Computed values

crystal; space group; method; band gap E_g including spin-orbit coupling (r2SCAN) [eV]; experiment
wurtzite GaP; -; r²SCAN + SOC; 1.70; GaP (wurtzite, P63mc): band gap 2.13 eV (nanostructure, 4 K)
monoclinic PdP2; C2/c; r²SCAN + SOC; 0.55; band gap 0.65 eV
cubic ZrV2O7; Pa-3; r²SCAN + SOC; 2.98; optical gap 2.05 eV (ceramic, 298 K, UV-vis absorption)
orthorhombic InAl2N3; Cmc2_1; r²SCAN + SOC; 2.75; -
triclinic C9H14N2O2S2; P-1; r²SCAN + SOC; 2.70; -
trigonal TlMgScCl6; P-31c; r²SCAN + SOC; 3.58; -
monoclinic AlV3O9; C2/c; r²SCAN + SOC; 2.74; -
triclinic ZrN2I4; P-1; r²SCAN + SOC; 0.47; -
tetragonal RaTe2; I4/mcm; r²SCAN + SOC; 0.81; -
monoclinic Na2CdSi2S6; Cc; r²SCAN + SOC; 3.54; -
monoclinic LiThBr5; C2/c; r²SCAN + SOC; 4.00; -
monoclinic C10H10FN2O2V; C2/c; r²SCAN + SOC; 3.65; -
bulk Janus 2H-MoSeS; -; r²SCAN + SOC; 0.94; MoSeS (Janus 1H monolayer, P3m1): optical gap 1.75 eV (monolayer, 77 K, photoluminescence)
monoclinic C14H19NO; P2_1; r²SCAN + SOC; 3.98; -
trigonal BaZrV2O8; P-3m1; r²SCAN + SOC; 3.42; -
monoclinic MgMoO4; C2/c; r²SCAN + SOC; 3.37; MgMoO4 (C2/m): band gap 4.97 eV (single crystal, optical absorption edge)
CaH3SBr3; Cm; r²SCAN + SOC; 4.67; -
rocksaline MgMoN2; -; r²SCAN + SOC; 0.84; -
triclinic LiAl(PO4)F; P-1; r²SCAN + SOC; 6.97; -
monoclinic C8H8N2Br2; C2/m; r²SCAN + SOC; 4.04; -
Bi2Sn3Te6; R-3m; r²SCAN + SOC; 0.00; -
LiZnPO4·H2O; Pca21; r²SCAN + SOC; 5.08; -
trigonal BaHfV2O8; P-3m1; r²SCAN + SOC; 3.50; -
tetragonal AgAlSiSe4; I-4; r²SCAN + SOC; 2.39; -
cubic ordered BaHf0.5Zr0.5Se3; Fm-3m; r²SCAN + SOC; 0.36; -
rhombohedral Ca3LaRhO6; R-3c; r²SCAN + SOC; 2.31; -
rhombohedral Y2Te3; R-3; r²SCAN + SOC; 0.98; -
monoclinic CdTcO4Br; C2/m; r²SCAN + SOC; 2.08; -
C11H16BrClNOPt; P-1; r²SCAN + SOC; 2.41; -
IrBrCl2; C2/m; r²SCAN + SOC; 1.85; -
orthorhombic AgN3O4; Pbca; r²SCAN + SOC; 2.08; -
orthorhombic BaB2S3O13; Pnma; r²SCAN + SOC; 7.24; -